C5 Hf8 (R-3m) was studied in PBEsol, where its density of states within about 0.4 eV of the Fermi level equals 0.395 states/eV per atom. Within MACE-MPA-0 (machine-learned potential), the rock-salt CdO(001) surface (9.4 Å film) is found to have a surface energy of 0.5 J/m2. When CdO (Fm-3m) is measured, the mean surface energy is 0.5 J/m² (rough surface enthalpy from heat of dissolution of powder, heat of solution calorimetry). h-MgO (P6_3/mmc) was studied in MACE-MPA-0 (machine-learned potential), where its volume equals 11 Å³/atom. When MgO (Fm-3m) is measured, the volume is 9.34 Å³/atom (diffraction). A neutral Mo-on-W antisite (site 2 of 2) in NbW2MoS8 (Pmm2) (24-atom cell) was studied in r²SCAN+rVV10, where its density of states within about 0.4 eV of the Fermi level equals 0.227 states/eV per atom. The (110) surface of rutile GeO2 (P42/mnm) (15.7 Å film) was studied in r2SCAN, where its ionization energy equals 8.1 eV. A nitrogen atom occupying an oxygen lattice site (next to 2 Cd and 4 Mg) in Cd1 Mg2 O4 Zn1 (P4/mmm) (1 in 16) was studied in r²SCAN+D3(BJ)-ATM (remark: doubtful: the moment doesn't fit the electron count, so bands are partly filled on this k-mesh), where its net spin moment of the cell equals 0.630 μB and its largest spin moment on one atom equals 0.263 μB. Within r2SCAN, neutral interstitial lanthanum in La1 Pt2 Si2 (I4/mmm) (25-atom cell) is found to have a density of states within about 0.4 eV of the Fermi level of 0.326 states/eV per atom. Within WC, the wurtzite BN(10-10) surface (6.6 Å film) is found to have a theoretical smallest direct gap of 4.542 eV. Measurements on BN (hexagonal (h-BN), P63/mmc) find a smallest direct gap of 6.4 eV (film, 300 K, photocurrent spectroscopy). Within PBEsol, the orthorhombic CuS(001) surface (Cmcm) (5.5 Å film) (remark: doubtful: it includes the strain energy of another functional's geometry) is found to have a surface energy of 1.0 J/m2. Co1 Fe3 Ni1 Pd1 (Cm) was studied in PET-OMat-S (machine-learned potential), where its formation energy equals 0.0 eV/atom. the Ge1 Si2(010) surface (Imma) (5.8 Å film, hydrogen-capped) was studied in PBE, where its electron affinity equals 3.1 eV. anatase TiO2 (I41/amd) was studied in r2SCAN, where its volume equals 11 Å³/atom. As measured, it has a volume of 12.01 Å³/atom (diffraction). Within PBE, spinel CdIn2O4 (Fd-3m) is found to have a highest zone-centre vibration of the computed cell of 560.4 cm⁻¹. Li4NH (I41/a) was studied in PBEsol, where its formation energy equals -0.4 eV/atom. Within PBEsol, the ferroelectric orthorhombic HfO2(100) surface (7.8 Å film) is found to have an ionization energy of 7.2 eV. Within LDA, As1 P1 (R3m) is found to have a bulk modulus of 65 GPa.